First-principles data

VMoO5 [P4/n]
functional: r2SCAN+D3(BJ)-ATM
volume: 13 Å³/atom
experiment: volume = 13.30 Å³/atom (diffraction)

orthorhombic tantalum germanide (TaGe) [#65]
functional: DFT-HSE06
volume: 18 Å³/atom